Li2Ga [Cmcm], -1% uniaxial strain along [010]
functional: DFT (LDA)
mean atomic volume: 14 A^3/atom
experimental value: unstrained Li2Ga (Cmcm): volume = 15.83 Å³/atom (diffraction)

CdSr₂AsSb [Cmc2₁, No. 36], (010) plane strained biaxially by +1%
functional: hybrid DFT (HSE06)
remark: without LO-TO splitting
top zone-centre optical mode: 163 cm^-1

Be2Ge2P3Sb [C2]
functional: hybrid DFT (HSE06)
mass per unit volume: 4.108 g/cm^3
mean nearest-neighbor separation: 2.242 angstrom
lattice parameter along the a axis: 11.94 angstrom
lattice constant b: 5.344 angstrom
c-axis length: 5.348 angstrom
β (conventional cell): 116.5 degrees

GaAlN2 [I-42d], +0.8% biaxial strain in the (100) plane
functional: DFT-PBEsol
mean atomic volume: 11 A^3/atom

AgBSe₂ [I4̄2d, No. 122]
functional: r2SCAN+rVV10
remark: doubtful
mh* (harmonic average over directions): 0.375 mₑ

Pt₂Cl₅F₃ [Cm, No. 8]
functional: MACE-MPA-0 (machine-learned potential)
lowest optical-branch frequency at the BZ center (negative for an imaginary mode): 47.82 cm^-1

ZnPd₂MgBa [I4̄m2, No. 119]
functional: PET-MAD-S 1.6 (machine-learned potential)
Hill shear modulus: 20.17 GPa
VRH-averaged elastic modulus E: 54.32 GPa
elastic stiffness constant C11: 81.84 GPa
elastic stiffness constant C12: 36.88 GPa
elastic stiffness constant C13: 53.18 GPa
elastic stiffness constant C33: 87.88 GPa

ZrLiNO [P6̄m2, No. 187]
functional: DFT (LDA)
bulk modulus B0: 177 GPa

AlBi₃Te₆ [R3m, No. 160]
functional: DFT (LDA)
lowest optical-branch frequency at the BZ center (negative for an imaginary mode): 21.23 cm^-1

L12 MnNi3 [Pm-3m], +2% uniaxial strain along [001]
functional: PET-OMat-S (machine-learned potential)
mean atomic volume: 11 A^3/atom
experimental value: unstrained MnNi3 (Pm-3m): volume = 11.60 Å³/atom (diffraction)

Cd3GeI8 [R-3m], +0.5% biaxial strain in the (0001) plane
functional: rVV10
remark: without LO-TO splitting
top zone-centre optical mode: 141 cm^-1

MgO [P4₂/mnm, No. 136]
functional: DD-r2SCANH
theoretical energy band gap: 7.0 eV
experimental value: MgO (magnesia, Fm-3m): band gap = 7.8 eV

Mo₄GeC₂Sb [P6̄m2, No. 187]
functional: DFT (r2SCAN)
mean atomic volume: 14 A^3/atom

Au₂BaSiTe₃Se [Cm, No. 8], using the BaAg₂SiTe₃Se cell parameters
functional: DFT (LDA)
near-Fermi-level density of states (DOS, window half-width ≈ 0.2 eV): 0.054 states/eV per atom

SnNbHf [I4mm, No. 107]
functional: DFT (LDA)
mean atomic volume: 19 A^3/atom

MoNb₄Ta [Cmmm, No. 65], -2% uniaxial strain parallel to [100]
functional: DFT (r2SCAN)
near-Fermi-level density of states (DOS, window half-width ≈ 0.2 eV): 1.151 states/eV per atom
elastic strain energy: 3.762 meV/atom
tension-positive uniaxial stress: -3.268 GPa